| compound | symmetry | system | functional | theoretical band gap E$_{g}$ [eV] | experiment |
|---|---|---|---|---|---|
| ordered Ba$_{0.5}$Ca$_{0.5}$S | R-3m | (0001) plane strained biaxially by +1.6% | HSE06 | 3.06 | - |
| Ga$_{4}$BaSi$_{3}$ | P4/mmm | - | PBEsol | 0.00 | - |
| NiIr$_{2}$ | P-3m1 | uniaxial strain ε = -1% along [11-20] | r2SCAN+rVV10 | 0.00 | - |
| ordered Ga$_{0.25}$Al$_{0.75}$N | P3m1 | 15 GPa | vdW-DF3-opt2 | 3.73 | Ga0.25Al0.75N (alloy, P63mc): band gap = 5.2 eV (film, doped, 295 K, photoluminescence) |
| InPdPtLa | R3m | - | HSE06 | 0.00 | - |
| Y2NBi | P4/nmm | +2% biaxial strain in the (110) plane | HSE12+SOC | 0.00 | - |
| Al$_{2}$IrCu$_{3}$Ta$_{2}$ | P4mm | - | HISS | 0.00 | - |
| NaCs₂AsBr₂Cl₄ | I4/mmm, tetragonal | - | r²SCAN | 3.07 | - |